{"formula": "Zr3AlO (zirconium aluminum oxide)", "sg": "#63", "xc": "r²SCAN+rVV10", "magnetic moment per atom [μ_B/atom]": 0.00}
{"formula": "wakefieldite (yttrium vanadate)", "experiment": "static permittivity 11.03 (polycrystal, microwave TE01δ resonator)", "xc": "HSE", "static k value": 11.5}
{"formula": "Ag2InBSe4", "sg": "I-4", "xc": "r²SCAN", "formation energy of the most stable exchange antisite pair [eV]": 0.74}
{"formula": "Zr3Cu3O (zirconium copper oxide)", "sg": "#227", "xc": "r²SCAN+rVV10", "compression modulus [GPa]": 160}
{"formula": "SrPtSi (strontium platinum silicide)", "sg": "#198", "case": "(201)-oriented surface", "xc": "r²SCAN", "electron work function [eV]": 3.45}
{"formula": "Rh3SnB (rhodium tin boride)", "sg": "#221", "xc": "r²SCAN", "theoretical VBM–CBM gap [eV]": 0.00}
{"formula": "Fe5Co4Ge", "sg": "R-3m", "case": "(10-17) surface", "xc": "r²SCAN", "surface formation energy [J/m²]": 2.48}
{"formula": "α-yttrium sulfofluoride", "xc": "r²SCAN", "compression modulus [GPa]": 114}